Computed values

Task: estimate the HSE06@PBE result for LaLuAl₂O₆ [P-3m1, No. 164] (+0.75% biaxial strain parallel to (11-20)).
Answer: computed energy band gap 5.1 eV

Task: estimate the DFT-LDA result for InAl₃ [P-6m2, No. 187] (lattice parameters set to CdAl₃ values).
Answer: computed energy band gap 0.0 eV

Q: What does GFN1-xTB (tight binding) give for Ge₃Si [P-4m2, No. 115]?
A: The elastic constant C44 is 43.66 GPa, the Poisson's ratio (Hill) is 0.285, the empirical Vickers hardness estimate is 5.505 GPa, the v_L (polycrystal) is 5.308 km s⁻¹, the polycrystalline transverse sound velocity is 2.910 km s⁻¹ and the θ_D from the mean sound velocity is 336.2 K.

Task: estimate the DFT (PBEsol) result for W2CoB2 [Immm] (+0.5% uniaxial strain along [100]).
Answer: lattice parameter a 3.180 Å, cell length b 4.522 Å, unit-cell parameter c 7.038 Å, calculated density 14.71 g/cc, ⟨d_NN⟩ 2.096 Å and d_min(B–first shell) 1.878 Å
Measurements on W2CoB2 (Immm) find a = 3.177 Å (quoted experimental cell, on the paper's own axes).